Computed values

formula & space group & case & functional & remark & K0 [GPa] & observed \\
\hline
KLuS2 (potassium lutetium sulfide) & R-3m & - & DFT (PBEsol) & - & 49 & - \\
IrCuAl2 & P4/mmm & - & PET-OMAD-S (machine-learned potential) & - & 169 & - \\
rock-salt SnSb & - & - & DFT (PBEsol) & - & 60 & - \\
face-centered cubic Zr & - & - & EAM (force field) & - & 91 & Zr (P63/mmc): bulk modulus = 94.9 GPa (298 K) \\
TiSiC2 & P-4m2 & (110)-plane biaxial strain: -3% & DFT (PBEsol) & - & 212 & - \\
RuNiAl2 intermetallic & P4/mmm & - & PET-OMat-S (machine-learned potential) & - & 170 & - \\
Rh3Pt intermetallic & Pm-3m & - & DFT (PBEsol) & - & 296 & - \\
Cr3Si-type Nb3Sb & - & - & DFT (PBEsol) & - & 189 & - \\
B2 IrAl & Pm-3m & under an applied pressure of 2.5 GPa & DFT (PBE) & - & 241 & - \\
CuAu-ordered Ga0.5Al0.5N & P-4m2 & - & DFT (PBEsol) & - & 196 & - \\
B2 BePd & Pm-3m & - & PET-OMat-S (machine-learned potential) & - & 171 & - \\
Mo3Al intermetallic & Pm-3m & - & EAM (force field) & - & 124 & - \\
HgPb3F8 (mercury lead fluoride) & Pm-3m & - & DFT (PBEsol) & - & 83 & - \\
GaIn2As2Sb & I-4m2 & - & PET-OMat-S (machine-learned potential) & - & 47 & - \\
Na2HF & P4/mmm & - & DFT (PBE) & - & 33 & - \\
α-BeSO4 & - & - & DFT (PBEsol) & - & 32 & - \\
NbRu2Al intermetallic & P4/mmm & - & SevenNet-0 (machine-learned potential) & - & 221 & - \\
Rh & Fm-3m & - & PET-OMAD-S (machine-learned potential) & - & 275 & bulk modulus = 270.4 GPa (298 K, isothermal) \\
Zr2Fe intermetallic & I4/mcm & - & DFT (PBEsol) & - & 133 & - \\
LiNi2Sn & Fm-3m & - & DFT (PBEsol) & - & 125 & - \\
MoVC2 (molybdenum vanadium carbide) & P-3m1 & - & PET-OMAD-S (machine-learned potential) & - & 318 & - \\
ordered HgSe0.25S0.75 & P-43m & - & PET-OMAD-S (machine-learned potential) & - & 55 & - \\
NaTaN2 (sodium tantalum nitride) & R-3m & (11-20)-plane biaxial strain: -2.4% & DFT (PBEsol) & - & 170 & - \\
double perovskite Cs2AgAsBr6 & - & - & DFT (PBEsol) & - & 30 & - \\
rock-salt CdS & Fm-3m & - & PBE+D3(BJ) & - & 77 & CdS (P63mc): bulk modulus = 62 GPa \\
ordered Ga0.5Al0.5P & P-4m2 & - & PET-OMAD-S (machine-learned potential) & - & 80 & - \\
Ti3CdN (titanium cadmium nitride) & Pm-3m & - & PET-OMat-S (machine-learned potential) & - & 148 & - \\
NbMo2B6 (niobium molybdenum boride) & R-3m & - & PET-OMAD-S (machine-learned potential) & - & 272 & - \\
γ-TiAl & P4/mmm & - & DFT (PBEsol) & - & 121 & TiAl (γ, P4/mmm): bulk modulus = 110 GPa (298 K) \\
CsAu intermetallic & Pm-3m & - & DFT (PBEsol) & - & 15 & - \\
ordered Al0.25In0.75N & P-43m & - & DFT (PBEsol) & - & 150 & - \\
CuTaW2 intermetallic & P4mm & - & EAM (force field) & doubtful: it relaxed to a cell whose proportions differ from the given one's by over 8% & 208 & - \\